MACE-MPA-0 (machine-learned potential) run on BiInSe3, 2D sheet, isotropic in-plane strain of +0.75% (remark: without LO-TO splitting) finished: maximum zone-center phonon frequency (no LO-TO splitting) = 214 cm^-1
DFT-r2SCAN run on BaSrTiSnO6 [Pmmm, no. 47] (remark: without LO-TO splitting) finished: maximum zone-center phonon frequency (no LO-TO splitting) = 768 cm^-1
DFT-PBE run on In3PSb2 [I-4m2, no. 119], (001) in-plane biaxial strain of +1.5%, no out-of-plane cell relaxation (remark: without LO-TO splitting) finished: maximum zone-center phonon frequency (no LO-TO splitting) = 250 cm^-1
DFT-PBEsol run on Zn2SSe [P3m1, no. 156] (remark: without LO-TO splitting) finished: maximum zone-center phonon frequency (no LO-TO splitting) = 302 cm^-1
DFT-r2SCAN run on NbSiC2 [P63mc] (remark: without LO-TO splitting) finished: maximum zone-center phonon frequency (no LO-TO splitting) = 715 cm^-1
DFT-PBEsol run on RuNiSi2 [P2_1, no. 4] (remark: without LO-TO splitting) finished: maximum zone-center phonon frequency (no LO-TO splitting) = 441 cm^-1
SevenNet-0+D3(BJ) (machine-learned potential) run on Bi3PO7 [P-1, no. 2] (remark: without LO-TO splitting) finished: maximum zone-center phonon frequency (no LO-TO splitting) = 798 cm^-1
DFT-PBE run on WC-type niobium nitride, under 5 GPa pressure (remark: without LO-TO splitting) finished: maximum zone-center phonon frequency (no LO-TO splitting) = 540 cm^-1
DFT-r2SCAN run on ZrSiC2 [R3m, no. 160], uniaxial strain ∥ [0001]: +2.25% (remark: without LO-TO splitting) finished: maximum zone-center phonon frequency (no LO-TO splitting) = 745 cm^-1
MS2 run on PbSnSe2 [R-3m, no. 166] (remark: without LO-TO splitting) finished: maximum zone-center phonon frequency (no LO-TO splitting) = 143 cm^-1
DFT-PBE run on SiGe [R-3m, no. 166] (remark: without LO-TO splitting) finished: maximum zone-center phonon frequency (no LO-TO splitting) = 457 cm^-1; vs measured: Si0.5Ge0.5 (diamond-type random alloy, Fd-3m): highest zone-centre phonon 490 cm⁻¹ (film, 300 K, Raman scattering)
PET-OMat-S (machine-learned potential) run on TiSiO4 (titanium orthosilicate) [Cmmm, no. 65], (001) in-plane biaxial strain of +1%, no out-of-plane cell relaxation (remark: without LO-TO splitting) finished: maximum zone-center phonon frequency (no LO-TO splitting) = 807 cm^-1
PET-MAD-S 1.6 (machine-learned potential) run on NbBi [I4_1md, no. 109], +0.8% biaxial strain parallel to (001) (remark: without LO-TO splitting) finished: maximum zone-center phonon frequency (no LO-TO splitting) = 219 cm^-1
DFT-PBEsol run on ferroelectric lithium tantalate (remark: without LO-TO splitting) finished: maximum zone-center phonon frequency (no LO-TO splitting) = 906 cm^-1
PET-OMat-S (machine-learned potential) run on In3AlGa2Sb6 [P31m, no. 157] (remark: without LO-TO splitting) finished: maximum zone-center phonon frequency (no LO-TO splitting) = 274 cm^-1
DFT (LDA) run on Ga2TeSe [P-6m2, no. 187] (remark: without LO-TO splitting) finished: maximum zone-center phonon frequency (no LO-TO splitting) = 299 cm^-1
CHGNet 0.3.0 (machine-learned potential) run on NbW [Cmmm, no. 65] (remark: without LO-TO splitting) finished: maximum zone-center phonon frequency (no LO-TO splitting) = 167 cm^-1
DFT-PBEsol run on GeZn2O3 [P3m1] (remark: without LO-TO splitting) finished: maximum zone-center phonon frequency (no LO-TO splitting) = 497 cm^-1
MEAM (force field) run on TiAl (titanium aluminide) [P-6m2, no. 187] (remark: without LO-TO splitting) finished: maximum zone-center phonon frequency (no LO-TO splitting) = 434 cm^-1
MACE-MPA-0 (machine-learned potential) run on CuInSSe [Pmm2], -2.25% uniaxial strain along [100], other dimensions held (remark: without LO-TO splitting) finished: maximum zone-center phonon frequency (no LO-TO splitting) = 274 cm^-1
MACE-MPA-0 (machine-learned potential) run on CdZn4S4Se [R3m, no. 160] (remark: without LO-TO splitting) finished: maximum zone-center phonon frequency (no LO-TO splitting) = 314 cm^-1
DFT-PBE run on Cs2PbF6 [Fm-3m, no. 225] (remark: without LO-TO splitting) finished: maximum zone-center phonon frequency (no LO-TO splitting) = 466 cm^-1
DFT-r2SCAN run on TiC (titanium carbide) [Fm-3m, no. 225], with the lattice vectors of VC (remark: without LO-TO splitting) finished: maximum zone-center phonon frequency (no LO-TO splitting) = 642 cm^-1
SevenNet-0 (machine-learned potential) run on CoPtNi2 [P2/m, no. 10] (remark: without LO-TO splitting) finished: maximum zone-center phonon frequency (no LO-TO splitting) = 262 cm^-1